PbSn (R$\bar{3}$m), -3% uniaxial strain along [1-100]
functional: DFT (LDA)
V/N: 34.6 Å³ per atom

In$_7$N$_2$P$_4$As (R3m), -2.25% uniaxial strain along [11-20]
functional: GFN1-xTB (tight binding)
V/N: 23.9 Å³ per atom

δ-GaSe (P6$_3$mc), +2% uniaxial strain along [1-100]
functional: r2SCAN+D3(BJ)
V/N: 24.8 Å³ per atom
expt.: unstrained GaSe (P63mc): volume = 24.41 Å³/atom (diffraction)

Na$_2$SnF$_6$ (P$\bar{3}$1m)
functional: DFT (r2SCAN)
V/N: 13.5 Å³ per atom

CrCu$_3$ (Fm$\bar{3}$m)
functional: DFT (r2SCAN)
remark: not the ground state
V/N: 12.5 Å³ per atom

Pb$_3$GeTe$_8$ (P422)
functional: DFT (r2SCAN)
V/N: 32.5 Å³ per atom

Sr$_2$MnO$_3$ (Immm)
functional: SevenNet-0 (machine-learned potential)
V/N: 15.7 Å³ per atom

S1 Se1 Te2 Zr2 (Imm2, #44)
functional: DFT (PBEsol)
V/N: 27.9 Å³ per atom

NbCo$_2$ (Immm)
functional: AM05
V/N: 12.4 Å³ per atom
expt.: NbCo2 (Fd-3m): volume = 12.95 Å³/atom (diffraction)

ordered In$_{0.25}$Al$_{0.75}$As (I$\bar{4}$2m)
functional: DFT (r2SCAN)
V/N: 24.1 Å³ per atom

ScZnGaO4 (Imma)
functional: BEEF-vdW
V/N: 11.6 Å³ per atom

ZrRuRhGa (F-43m)
functional: DFT (PBEsol)
V/N: 15.1 Å³ per atom

InSnF$_5$ (Immm), +0.75% biaxial strain in the (001) plane
functional: BEEF-vdW
V/N: 22.4 Å³ per atom

Ge3Pb3C2 (Cm)
functional: DFT (r2SCAN)
V/N: 21.9 Å³ per atom

Ca$_2$Zn$_3$CdSe$_4$Te$_2$ (P1)
functional: DFT (r2SCAN)
V/N: 27.0 Å³ per atom

ZrRhPdAg (Pmmm)
functional: optPBE-vdW
V/N: 16.7 Å³ per atom

In$_2$Sb$_2$S$_3$Se$_3$ (R3m), -1% biaxial strain in the (0001) plane
functional: HSE06+D3(BJ)
V/N: 23.4 Å³ per atom

33R-SiC, -1% biaxial strain in the (11-20) plane
functional: PET-OMat-S (machine-learned potential)
V/N: 10.3 Å³ per atom
expt.: unstrained SiC (P3m1): volume = 10.34 Å³/atom (diffraction)

ordered In$_{0.75}$Al$_{0.25}$Sb (I$\bar{4}$2m)
functional: PET-OMat-S (machine-learned potential)
V/N: 34.8 Å³ per atom

NiCu$_4$ (I4/m), -2.4% biaxial strain in the (001) plane
functional: PET-OMAD-S (machine-learned potential)
V/N: 10.9 Å³ per atom

BaMn$_2$Bi$_2$ (I4/mmm)
functional: HISS
V/N: 31.1 Å³ per atom

MgSc$_2$Ga (Fm$\bar{3}$m)
functional: SevenNet-l3i5 (machine-learned potential)
V/N: 20.7 Å³ per atom

Ge$_2$Si$_5$C (Amm2)
functional: SCAN+rVV10
V/N: 18.0 Å³ per atom

ZnZrRh (P4/nmm)
functional: vdW-DF3-opt1
V/N: 16.1 Å³ per atom

BaMgS2O8 (P-3m1)
functional: MS-B86bl
V/N: 14.8 Å³ per atom

Hf2TiSe6 (C2/m)
functional: rVV10
V/N: 25.4 Å³ per atom

SrLaO$_4$ (Cm)
functional: DFT (r2SCAN)
V/N: 16.1 Å³ per atom

GaAl$_2$N$_2$P (Cm), +2.4% biaxial strain in the (100) plane
functional: DFT (r2SCAN)
V/N: 13.9 Å³ per atom

KBrF2 (P63/mmc)
functional: DFT (LDA)
V/N: 21.7 Å³ per atom

Sc2AuZnSi2 (P-6m2)
functional: hybrid DFT (HSE06)
remark: doubtful: it relaxed to a cell whose proportions differ from the given one's by over 8%
V/N: 17.7 Å³ per atom

CdSc2O (R3m)
functional: MACE-MPA-0 (machine-learned potential)
V/N: 17.0 Å³ per atom

RuAl2 (Fm-3m)
functional: DFT (PBEsol)
V/N: 16.4 Å³ per atom